GaTiTe (space group P4/nmm, #129) / DFT (r2SCAN) / calculated E_gap 0.0 eV
CuGaTeSe (space group I212121, #24) / hybrid DFT (HSE06) / calculated E_gap 1.2 eV [expt.: CuGaTeSe (I-42d): band gap = 1.4 eV (film, optical transmittance and reflectance)]
Ba3Si6O12N2 (space group P-3, #147) / r2SCAN0 / calculated E_gap 7.5 eV [expt.: optical gap = 5.25 eV (powder, Tauc plot with exponent 1/2, diffuse reflectance)]
Hf7ZrO16 (space group P-1, #2) / hybrid DFT (HSE06) / calculated E_gap 5.6 eV
NiTi7O16 (space group P-1, #2) / hybrid DFT (HSE06) / calculated E_gap 2.3 eV
Ga4Te3Se (space group P63/mmc, #194) / hybrid DFT (HSE06) / calculated E_gap 1.0 eV
B9C2N9 (space group Cm, #8) / r2SCAN+rVV10 / calculated E_gap 2.2 eV
MgCuP (space group Pnma, #62) / hybrid DFT (HSE06) / calculated E_gap 0.5 eV
MgV2O3 (space group Immm, #71) / hybrid DFT (HSE06) / calculated E_gap 2.8 eV
NaLiNb2Te4 (space group C2/m) / r2SCAN+rVV10 / calculated E_gap 0.0 eV
HfTi2N3 (space group C2/m, #12) / DFT (r2SCAN) / calculated E_gap 0.0 eV
Sc3Ni8Si4 (space group Fm-3m, #225) / DFT (r2SCAN) / calculated E_gap 0.0 eV
BaTa18Mo16As4 (space group P4/mmm, #123) / r2SCAN+rVV10 / calculated E_gap 0.0 eV
Lu6Y4Te15 (space group R-3c, #167) / hybrid DFT (HSE06) / calculated E_gap 1.8 eV
Bi5GaSi6O21 (space group C2, #5) / B3LYP / calculated E_gap 4.3 eV
ScPaHf23Si7O64 (space group P1) / hybrid DFT (HSE06) / calculated E_gap 4.8 eV
Cu7InAl6O14 (space group R-3, #148) / hybrid DFT (HSE06) / calculated E_gap 3.2 eV
Ca7Sc2O10 (space group Cmcm) / hybrid DFT (HSE06) / calculated E_gap 5.0 eV
NaMg3Ga3Te8 (space group P-4) / hybrid DFT (HSE06) / calculated E_gap 2.2 eV
Zr5Mo11TcSbO48 (space group Cm, #8) / hybrid DFT (HSE06) / calculated E_gap 2.4 eV
SrLaScHfO6 (space group Pc, #7) / hybrid DFT (HSE06) / calculated E_gap 5.8 eV
CaY8PtTe8 (space group R-3, #148) / hybrid DFT (HSE06) / calculated E_gap 0.0 eV
magnesium titanate (space group Ibca, #73) / hybrid DFT (HSE06) / calculated E_gap 4.2 eV [expt.: MgTiO3 (geikielite, R-3): band gap = 3.7 eV]
Pt7AuO15F (space group P31, #144) / B3LYP / calculated E_gap 0.6 eV